Calculated properties

crystal & symmetry & case & method & theoretical band gap Eg [eV] & measured \\
\hline
Ac1 Cs1 S1 Se1 & R3m & - & r²SCAN & 3.08 & - \\
Ag4 La5 & C2/m & (010)-oriented surface, 4.0 Å film & HSE06 & 0.00 & - \\
Br3 Cl3 K1 Na2 Y1 & P1 & - & r²SCAN & 5.19 & - \\
Al1 Pt6 Y2 & C2/m & - & HSE06 & 0.00 & - \\
Ag2 W5 & C2/m & - & r²SCAN & 0.00 & - \\
Al3 N4 Ti1 & I4/mmm & (100)-oriented surface, 4.1 Å film & PBEsol+DMFT & 0.29 & - \\
ordered In0.75Al0.25P & R-3m & (11-20)-oriented surface, 7.6 Å film & HSE06 & 0.00 & In0.75Al0.25P (alloy, P63mc): band gap = 2.05 eV (nanostructure, 300 K, cathodoluminescence) \\
Ga2 La5 & Ibam & (110)-oriented surface, 14.0 Å film & HSE12s & 0.00 & - \\
Mo2 Ni1 Ru3 & P-6m2 & - & LDA & 0.00 & - \\
ordered In0.75Al0.25As & P3m1 & (11-20)-oriented surface, 6.3 Å film & HSE06 & 1.61 & - \\
ordered HfS0.5Te1.5 & P-3m1 & - & HSE06+D3(BJ) & 0.00 & - \\
YCoGe2 & Cmcm & (100) surface, 4.1 Å film & LDA & 0.00 & - \\
Cu2 Hf1 S3 & C2/m & - & HSE06 & 1.58 & - \\
trigonal Li2ZrF6 & - & (10-11)-oriented surface, 9.5 Å film & r²SCAN & 6.94 & - \\
Co3 Ni2 Pd1 & P-6m2 & (11-20)-oriented surface, 5.1 Å film & HSE06 & 0.00 & - \\
Fe2 Ge1 O5 & Cmcm & (001)-oriented surface, 4.7 Å film & r²SCAN & 0.00 & - \\